Computed values

Crystal & Space group & Case & Theory & Result & measured \\
\hline
SbPSe & P4/nmm & - & SCAN+rVV10 & volume 23 Å3/atom & - \\
C$_{28}$H$_{32}$HgO$_{9}$ & C2 & - & rVV10 & wavenumber of the lowest-lying optical phonon at the Brillouin zone centre (negative if imaginary) 25.46 cm-1 & - \\
ordered In$_{0.625}$Ga$_{0.25}$Al$_{0.125}$N & P3m1 & [1$\bar{1}$00]–[11$\bar{2}$0] shear strain: +1.12% & GGA-PBEsol & E$_{strained}$ − E$_{unstrained}$ 0.351 meV atom⁻¹; shear stress 0.741 GPa & - \\
FePt$_{4}$PdSb (iron platinum palladium antimonide) & P4/mmm & - & SevenNet-0 (machine-learned potential) & compression modulus 165 GPa & - \\
intermetallic CoNiAgAl$_{3}$ & I4/mmm & ordered, space group I4/mmm, 80% unlike pairs & r²SCAN & formation energy from the elements -0.4 eV/atom & - \\
LaAlO & P4/nmm & - & HSE & formation energy from the elements -2.0 eV/atom & - \\
CaZnAsH & R-3m & - & MACE-MPA-0 (machine-learned potential) & elastic constant C$_{44}$ 40.59 GPa; Hill-averaged Poisson ratio 0.199; polycrystalline longitudinal sound velocity 5.036 km s⁻¹; transverse acoustic velocity v$_{T}$ in polycrystalline form 3.086 km s⁻¹; Debye temperature derived from elastic moduli 385.8 K & - \\
nickel tantalate & P$\bar{4}$2$_{1}$m & - & GGA-PBEsol & formation energy from the elements -2.4 eV/atom & - \\
InAsS$_{4}$ & I$\bar{4}$ & - & r²SCAN & conduction-band effective mass 0.88 mₑ & - \\
manganese mononitride & I4/mmm & - & GGA-PBEsol & lattice parameter a 2.904 angstrom; unit cell dimension c 4.048 angstrom; ρ 6.707 g cm⁻³; ⟨d$_{NN}$⟩ 2.024 angstrom & a = 2.994, c = 4.175 Å (synchrotron powder X-ray diffraction) \\
RhNi3Ag4 & R3m & - & r²SCAN & DOS near E$_{F}$ (about ±0.2 eV) 0.769 states/eV per atom; spin polarization near E$_{F}$ -56.47 %; highest spin moment of any atom 0.827 Bohr magnetons & - \\
ZnRhSi$_{2}$ (zinc rhodium silicide) & P4/nmm & uniaxial strain ∥ [010]: +1.5% & r²SCAN & DOS near E$_{F}$ (about ±0.2 eV) 0.281 states/eV per atom; E$_{strained}$ − E$_{unstrained}$ 1.290 meV atom⁻¹; stress along the uniaxial loading direction (positive for tension) 1.742 GPa & - \\